Calculated properties

At the EAM (force field) level, the (001) surface of Mg2Ag5 (C2/m) (6.6 Å film) shows a surface energy of 0.9 J/m2.
At the r2SCAN level, the (001) facet of germanium (P43212) (8.8 Å slab, dangling bonds saturated with H) shows an electron affinity of 3.6 eV.
According to HSE06@PBE, a 2D sheet of Ga3Te2Se (Cm) (layer number N = 1) has a calculated band gap of 2.1 eV. In the lab, Ga3Te2Se (alloy, C2/m) shows a band gap of 1.78 eV (nanostructure, room-temperature photoluminescence).
According to PBE+D4, a 2D sheet of Bi3Se4 (R-3m) (layer number N = 1) has a density of states within about 0.2 eV of the Fermi level of 0.328 states/eV per atom.
According to PBEsol, a neutral Si-on-Sn antisite in SnSiO4 (C2221) (24-atom cell) has a mean outward shift of the defect site's first shell of neighbours of -0.320 Å and a largest shift of a host atom of 0.354 Å.
According to HSE06@PBE, a 2D sheet of ordered BiSbSe1.5Te1.5 (C2/m) (layer number N = 1) has an ionization energy of 5.4 eV.
At the PBE level, SiTe2 (I-42d) shows an energy of formation of 0.0 eV/atom.
According to PET-MAD-S 1.6 (machine-learned potential), InGaAlAs3 (Imm2) has a lowest optical phonon at the zone centre (negative if imaginary) of 62.59 cm⁻¹.
At the PBE level, the (100) facet of CoNiGeSi (P21) (film thickness 9.1 Å) shows a surface energy of 0.9 J/m2.
According to PBEsol, Si5C3 (Cm) has a calculated band gap of 0.0 eV.
According to HSE06@PBE, a (0001) film of Ge3N4 (about 8 Å thick, with P for the outermost N) has a calculated band gap of 2.1 eV.
At the PBEsol level, costibite cobalt sulfoantimonide shows a volume of 16 Å³/atom. In the lab, it shows a volume of 17.15 Å³/atom (diffraction).
According to LDA, a Sb dopant on a Ge site (Sb(Ge)) in a sheet of GeSc2Te4 (1 out of 4) has a work function of 4.8 eV.
At the PBE0 level, Sb substituting for Sn in SnSi3 (P3m1) (1 in 9) (remark: doubtful) shows a net spin moment of the cell of 1 μB.
According to PW91, Li3Ag5 (P3m1) has an energy of formation of -0.1 eV/atom.
At the PBE+D3(BJ) level, a 2D sheet of ordered Hf0.5Zr0.5NCl (R3m) (layer number N = 1) shows an electron affinity of 4.6 eV.
According to PET-OMAD-S+D3(BJ) (machine-learned potential), a 2D sheet of ordered In0.5Ga0.5Se0.5Te0.5 (R3m) (layer number N = 1) has a cleavage energy of 0.5 J/m2.
At the PBE+rVV10L level, AlCu (R-3m) shows a density of states within about 0.2 eV of the Fermi level of 0.325 states/eV per atom and a mean Fermi velocity of 9.287 10⁵ m/s.
According to MACE-MPA-0 (machine-learned potential), Ti3MoN2 (Imm2) has an energy of formation of -1.1 eV/atom.
At the r²SCAN+rVV10 level, antimony(III) sulfide (Pnma) shows a calculated smallest direct gap of 1.315 eV. In the lab, Sb2S3 (Pnma) shows a smallest direct gap of 1.72 eV (single crystal, optical absorption).
At the LDA level, the (110) facet of cubic potassium silicofluoride (film thickness 5.7 Å) (remark: doubtful: it includes the strain energy of another functional's geometry) shows a surface energy of 0.4 J/m2.
At the PBEsol level, ordered Sc0.25In0.25Al0.5N (P3m1) shows a lattice constant a of 3.308 Å and a lattice constant c of 10.63 Å.
According to PBEsol, W3GeSi5 (Fmm2) (remark: doubtful) has a density of states within about 0.2 eV of the Fermi level of 0.099 states/eV per atom.
According to PBE, neutral Hf on the Ti site (Hf(Ti)) in ordered Hf0.5Ti0.5O2 (Pmn21) (simulation box of 24 atoms) has a calculated widest gap near the Fermi level of 3.488 eV and a calculated gap between filled and empty levels of 3.488 eV. Measurements on Hf0.5Ti0.5O2 (orthorhombic, Pbcn) find an optical gap of 3.42 eV (nanostructure, nanocrystalline sputtered film, allowed indirect transition, optical transmission).
According to PBEsol, CuAu-ordered AlGaN2 (P-4m2) has a volume of 11 Å³/atom.
At the LDA level, a neutral N vacancy in Li3N (P6/mmm) (32-atom cell, N-rich) (remark: doubtful: it includes the strain energy of another functional's geometry) shows a defect formation energy of 3.2 eV.
At the PET-OMat-S (machine-learned potential) level, the (110) facet of full-Heusler Ni2MnSn (film thickness 8.6 Å) shows a surface energy of 1.3 J/m2.
According to PBE, the (110) facet of B1 hafnium monocarbide (film thickness 9.8 Å) has a density of states within about 0.2 eV of the Fermi level of 0.316 states/eV per atom.
According to HSE06@PBE, the (11-20) facet of ordered LiTa0.5Nb0.5O3 (R-3) (film thickness 10.3 Å) (remark: doubtful: the cells may differ in a second way, such as a distortion that only some of them made, so their differences needn't come from the stated change) has a calculated band gap of 5.2 eV.
According to PET-MAD-S 1.6 (machine-learned potential), the neutral Si vacancy (V(Si)) (site 5 of 6) in ordered TiTa0.5Nb0.5Si4 (Cm) (pure-element reservoirs, 24-atom supercell) has a defect formation energy of 0.1 eV.
According to r2SCAN, IrSbTe (Pca21) has a calculated band gap of 0.7 eV.
At the PBEsol level, PtCu2 (P21/m) shows a volume of 13 Å³/atom.